Simulation summary

crystal	symmetry	method	remark	theoretical band gap E_g [eV]	measured
Nb3PbC2S2	R-3m	r2SCAN	-	0.00	-
monoclinic Ca₄TeS₃	No. 12	HSE06	-	2.43	-
cubic Ba₂ZrTiO₆	No. 225	DD-r2SCANH with spin-orbit coupling	-	4.48	Ba2ZrTiO6 (alloy, Pm-3m): band gap = 3.3 eV (diffuse reflectance)
monoclinic FeCo₆Ge₃	No. 11	r2SCAN	-	0.00	-
Zr8O15	Pmm2	DD-r2SCANH with spin-orbit coupling	-	1.59	-
Co2Sn3Te3	R-3	HSE06	-	1.07	-
Pr2SiO4Te	P21/c	HSE06	4f levels left out	2.52	-
rhombohedral RbLaO₂	No. 166	HSE06	-	4.85	-